- Cd2SnPbAs2Sb2 (P1): PET-OMat-S (machine-learned potential) elastic Debye temperature 174.8 K
- Ti$_5$NbIr$_6$ (Immm): DFT-PBEsol elastic Debye temperature 367.0 K
- KMg$_3$ZnBi$_3$ (R3m): PET-OMat-S (machine-learned potential) elastic Debye temperature 147.4 K
- Al$_2$GeTe (I-42d): DFT-PBEsol elastic Debye temperature 298.7 K
- Cu2GeS2Se (Imm2): DFT-PBEsol elastic Debye temperature 323.5 K
- Rb$_2$GeClIBr$_2$ (Immm): optB88-vdW elastic Debye temperature 129.4 K
- Ti$_8$Co$_6$PdPt (P2/m): MACE-MPA-0 (machine-learned potential) elastic Debye temperature 211.1 K
- LuScCF$_2$ (C2/m): DFT (r2SCAN) elastic Debye temperature 458.4 K
- ZrIrSb (P-42m): DFT-PBEsol elastic Debye temperature 291.7 K; vs observed: ZrIrSb (F-43m): Debye temperature 297 K (polycrystal, 97% dense, from elastic constants, from ultrasonic sound speeds)
- NiZn$_{13}$ (C2/m): DFT-PBEsol elastic Debye temperature 215.1 K
- VRh$_2$ (Pnma): DFT-PBEsol elastic Debye temperature 382.2 K
- Fe$_2$Au$_4$Pd$_3$ (C2/m): PET-OMat-S (machine-learned potential) elastic Debye temperature 219.0 K
- La2TiMn3B4 (C222): MACE-MPA-0 (machine-learned potential) elastic Debye temperature 348.3 K
- Sr2Ag (C2/m): DFT-PBEsol elastic Debye temperature 155.0 K
- YScCu (I4mm): DFT-PBEsol elastic Debye temperature 291.6 K
- MnP-type PtSi: DFT (r2SCAN) elastic Debye temperature 336.1 K
- Au$_3$Ag$_4$Sn$_2$ (C2/m): DFT-PBEsol elastic Debye temperature 176.2 K
- K$_2$TeIBr$_3$ (Fmm2): hybrid DFT (HSE06) elastic Debye temperature 109.9 K
- La$_6$As$_2$S (C2/m): DFT (r2SCAN) elastic Debye temperature 201.6 K
- MgAuO2 (Cmmm): DFT-PBEsol elastic Debye temperature 367.6 K
- NbMnRuIr (F-43m): DFT (r2SCAN) elastic Debye temperature 397.5 K
- Li3PTe4 (Pmn21): PET-OMat-S (machine-learned potential) elastic Debye temperature 157.5 K
- Cd$_4$AlGa$_3$Bi$_4$Te$_4$ (R3m): SevenNet-0 (machine-learned potential) elastic Debye temperature 132.2 K
- Cd$_5$HgSe$_6$ (P31m): DFT-PBEsol elastic Debye temperature 171.4 K
- MgY$_2$MnB (P4/mmm): DFT-PBEsol elastic Debye temperature 394.8 K
- SrSn2O3 (Cmcm): MACE-MPA-0 (machine-learned potential) elastic Debye temperature 265.1 K
- Fr2MoOCl5 (I4mm): DFT-PBEsol elastic Debye temperature 118.4 K
- Zr6Ru5Pd (Immm): DFT-PBEsol elastic Debye temperature 333.2 K
- ThTlAuS$_3$ (Cmcm): PET-OMat-S (machine-learned potential) elastic Debye temperature 137.2 K
- Rb$_2$AuBr$_4$ (P4/mmm): DFT-PBEsol elastic Debye temperature 117.9 K
- RuP (C2/m): DFT-PBEsol elastic Debye temperature 327.6 K
- KRbMnF$_5$ (Pmmm): DFT (r2SCAN) elastic Debye temperature 246.8 K